Simulation summary

RuAl2 (Fddd) | sX-LDA | computed lowest direct bandgap: 1.408 eV
NaCuBrI (P3m1) | PET-OMat-S (machine-learned potential) | elastic tensor component C11: 34.68 GPa | elastic tensor component C12: 21.15 GPa | elastic tensor component C13: 15.08 GPa | elastic tensor component C33: 35.34 GPa | elastic tensor component C44: -1.32 GPa
Sb4Te3 (R-3m), -3% uniaxial strain parallel to [11-20] | DFT-LDA (remark: doubtful: it relaxed to a cell whose proportions differ from the given one's by over 8%) | volume per atom: 31 Å^3/atom
KRhCl6 (R-3) | BEEF-vdW (remark: doubtful: a missing or small moment may come from starting with too little spin, or none) | density of states within about 0.2 eV of the Fermi energy: 1.338 states/eV per atom
RbKMg2BiSb (Amm2) | GGA-PBEsol | calculated density: 4.194 g/cm3 | average nearest-neighbor distance ⟨dNN⟩: 3.177 Å | lattice constant a: 9.750 Å | lattice constant b: 9.710 Å | c-axis lattice parameter: 16.86 Å
CrVO4 (C2/m) | HSE06 hybrid DFT | computed VBM–CBM gap: 2.3 eV [measured: CrVO4 (orthorhombic CrVO4-type (phase III), Cmcm): band gap = 2.62 eV (powder, 300 K, optical absorption)]
rhombohedral LaFeO3 (R-3c), +2% uniaxial strain along [11-20], other dimensions held | r2SCAN meta-GGA | largest on-site spin moment: 3.944 Bohr magnetons | uniaxial stress (tension positive): 6.197 GPa [measured: unstrained LaFeO3 (orthorhombic perovskite, Pnma): ordered moment = 4.6 μB (for Fe)]
V5CoPb2 (P-4m2) | r2SCAN meta-GGA | formation energy per atom: 0.2 eV/atom